Compound  Symmetry  System  Theory  Remark  Result  measured
(110) AlCuPt surface  F-43m, cubic  6.1 Å thick film  HSE06  doubtful: it includes the strain energy of another functional's geometry  surface energy 1.12 J/m²  -
SrLaPd2As2  P-3m1  Ba substituting for Sr, 1 in 4  HSE06  -  density of states within about 0.4 eV of the Fermi level 0.228 states/eV per atom  -
Ag3CuBa2O4  C2/m, monoclinic  -  MACE-MPA-0 (machine-learned potential)  -  formation energy -1.28 eV per atom  -
SnNiTiS3  -  bismuth substitutional on tin in a sheet, substituted fraction x = 1/6  mBEEF  -  density of states within about 0.4 eV of the Fermi level 0.322 states/eV per atom  -
(10-10) Ir3Ru surface  R-3m, rhombohedral  7.8 Å thick film  BLYP  doubtful: it includes the strain energy of another functional's geometry  surface energy 2.27 J/m²  -
Pt7ScCa2P3  I-4m2, tetragonal  -  r2SCAN  -  lattice constant a 4.039 Å; lattice constant c 27.15 Å  -
Hf3Ti2S10  C2/m  sheet, 1 layer  HISS  -  ionization potential 7.16 eV  -
anatase TiO2  I41/amd, tetragonal  -  r2SCAN+D3(BJ)-ATM  -  theoretical smallest direct gap 2.873 eV  smallest direct gap = 3.98 eV (anatase, experiment quoted from earlier work)
Fe5Al8  I-43m  Ag substituting for Fe (13-fold site), 1 in 10  MS-B86bl  -  density of states within about 0.4 eV of the Fermi level 0.420 states/eV per atom; spin polarisation near the Fermi level -33.58 %; net spin moment of the cell 13.31 μB; largest spin moment on one atom 2.095 μB  -
A15 SnTa3  -  cadmium substitutional on tin, 12.5% Cd substitution  r2SCAN  -  lattice constant a 5.292 Å; mean distance from the doped site to its 12 nearest neighbours 2.971 Å; change in volume per atom -0.163 %  -
(110) ZnLaCa surface  I4mm, tetragonal  12.7 Å thick film  HSE06  -  work function 2.89 eV  -
Bi2Sb2Se3Te3  C2/m, monoclinic  neutral selenium self-interstitial, 30-atom cell, chemical potentials of the pure elements  rVV10  -  formation energy 1.35 eV  -
PtNiRu6W4  P1, triclinic  -  vdW-DF2  -  density of states within about 0.4 eV of the Fermi level 1.025 states/eV per atom  -
W4VTa  P4/mmm, tetragonal  neutral tantalum on the vanadium site, 24-atom cell, chemical potentials of the pure elements  HSE06  doubtful: it includes the strain energy of another functional's geometry  formation energy 0.06 eV  -
(001) In4RuLa surface  Pmma, orthorhombic  14.8 Å thick film  PBEsol  -  surface energy 1.01 J/m²  -
B-Ta2O5  C2/c, monoclinic  molybdenum substitutional on tantalum, 25% Mo substitution  HSE06  -  theoretical gap between filled and empty levels 1.855 eV; net spin moment of the cell 1 μB; largest spin moment on one atom 0.837 μB  -
Li2YLuPt2Ge2  P-4m2  -  HSE06  -  density 10.05 g/cm³; mean distance to the nearest neighbour 2.785 Å; mean distance from Lu to its 8 nearest neighbours 2.777 Å; mean distance from Y to its 8 nearest neighbours 2.812 Å  -
Sn2ZnNi4Y  R-3m, rhombohedral  -  r2SCAN  -  formation energy -0.31 eV per atom  -
LaBSiO5 stillwellite  P31, trigonal  neutral oxygen vacancy (site 3 of 5), 24-atom cell, chemical potentials of the pure elements  HSE06  -  formation energy 5.97 eV  -
AlMo14W  P4/mmm, tetragonal  neutral molybdenum vacancy (site 3 of 5), 32-atom cell, chemical potentials of the pure elements  PBEsol  -  formation energy 3.71 eV  -
Pb6S5Se  Pmmm, orthorhombic  antimony substitutional on sulfur (site 3 of 3), substituted fraction x = 1/10  CAM-B3LYP  doubtful: a missing or small moment may come from starting with too little spin, or none  net spin moment of the cell 0.000 μB; largest spin moment on one atom 0.000 μB  -
PdSe6Cl2  P21/c  -  r2SCAN+D3(BJ)  -  lattice constant a 4.321 Å; lattice constant b 8.497 Å; lattice constant c 12.95 Å; β of the conventional cell 99.56 °  -
CrIn2ScO6  R3, rhombohedral  -  HSE06  -  volume 11.6 Å³ per atom  -
AuKRbSb  P21/m, monoclinic  neutral potassium vacancy, 32 atoms per supercell  LDA  doubtful  net spin moment of the cell 0.495 μB; largest spin moment on one atom 0.038 μB  -